HfMoSi$_{2}$C$_{4}$ [P3m1] (ε$_{biax}$ = -1% in the (0001) plane) was studied in HSE03, where its volume equals 12.1 Å³ per atom.
Within rMS-RPBEl, Mn3Ir [Pm-3m] (remark: doubtful) is found to have an energy of formation of -0.01 eV per atom.
V$_{2}$ZnN [P6$_{3}$/mmc] was studied in DFT (r2SCAN), where its density of states within about 0.2 eV of the Fermi level equals 0.658 states/eV per atom.
CaMn2P2 [P-3m1] (+1.5% uniaxial strain along [0001]) was studied in DFT (LDA), where its net moment equals 0.82 μB per atom.
CaNi$_{2}$LiZn$_{2}$ [P-3m1] was studied in WC, where its density of states within about 0.2 eV of the Fermi level equals 0.477 states/eV per atom.
ScAgCd$_{2}$ [Fm-3m] (keeping the ScAgZn$_{2}$ lattice) was studied in SevenNet-l3i5 (machine-learned potential) (remark: without LO-TO splitting), where its top optical phonon equals 209 cm⁻¹.
CaGeSeO$_{6}$ [P312] was studied in SOGGA11, where its mean electron mass equals 0.87 electron masses.
Within WC, CaY$_{2}$Pt$_{3}$ [P4/mmm] (keeping the CaSc$_{2}$Pt$_{3}$ lattice) is found to have a density of states within about 0.2 eV of the Fermi level of 0.432 states/eV per atom.
Within r²SCAN+D3(BJ), ordered SrTe$_{0.25}$Se$_{0.75}$ [Pmmm] is found to have an energy of formation of -2.30 eV per atom.
RbAgS [P6$_{3}$/mmc] was studied in hybrid DFT (HSE06), where its volume equals 27.6 Å³ per atom.
Within hybrid DFT (HSE06), SrLiSi [P6$_{3}$/mmc] is found to have a bulk modulus of 34 GPa.
ZrTeS$_{4}$ [P2/m] (sheared by +5.4% between the [100] and [010] axes) was studied in HSE06+D3, where its lowest optical phonon at the zone centre (negative if imaginary) equals -61.29 cm⁻¹.
Within v2-sregTM, MgZn2O3 [I4/mmm] (at 6 GPa) is found to have a calculated smallest direct gap of 3.203 eV. Experiment gives MgZn2O3 (alloy, P63mc) a band gap of 3.99 eV (film, optical transmission).
Within AM05, NiWSe$_{4}$ [P2/c] is found to have a density of states within about 0.4 eV of the Fermi level of 0.659 states/eV per atom.
Within PBEsol+DMFT, AlB2-type niobium diboride [P6/mmm] (under biaxial strain of +1.6% in the (10-10) plane, other dimensions fixed) is found to have a calculated band gap of 0.00 eV. When unstrained NbB2 (P6/mmm) is measured, the band gap is 0 eV (a metal, no gap).
2H-silicon carbide (uniaxial strain ε = -0.8% along [1-100]) was studied in B1WC, where its calculated band gap equals 3.10 eV. Measurements on unstrained SiC (2H, P63mc) find a band gap of 3.3 eV (298 K, indirect, approximate).
Within r²SCAN+rVV10, ordered YAl$_{0.5}$In$_{0.5}$I$_{4}$ [P-1] is found to have a hole mass (harmonic mean over directions) of 0.426 m_e, a highest zone-centre vibration of the computed cell of 183.4 cm⁻¹ and an energy of mixing from YAlI4 and YInI4 in the C2/m structure of 2.716 meV/atom.
KLa$_{2}$RuO$_{6}$ [C2/m] was studied in DFT (r2SCAN) (remark: not the ground state), where its hole mass (harmonic mean over directions) equals 3.039 m_e and its largest spin moment on one atom equals 1.805 μB.
Sb$_{6}$O$_{8}$S [R-3] was studied in AM05, where its mean electron mass equals 0.78 electron masses.
Within DFT-PBEsol, SrBeSbH [P3m1] (uniaxial strain ε = -1.5% along [0001]) (remark: without LO-TO splitting) is found to have a top optical phonon of 1475 cm⁻¹.
cadmium metatantalate (CdTa$_{2}$O$_{6}$) [C2/m] was studied in HSE06+BSE, where its binding energy of the lowest direct exciton equals 0.601 eV and its refractive index at 589 nm with excitons equals 2.147.
Within MS2, dipotassium diselenide (KSe) [P6$_{3}$/mmc] is found to have a calculated band gap of 1.49 eV.
CrSbF$_{6}$ [R-3] (sheared by +4.5% between the [1-100] and [0001] axes) was studied in OFR2, where its largest spin moment on one atom equals 2.816 μB.
Si$_{4}$GePt$_{3}$ [R3] was studied in LAK, where its density of states within about 0.2 eV of the Fermi level equals 0.221 states/eV per atom.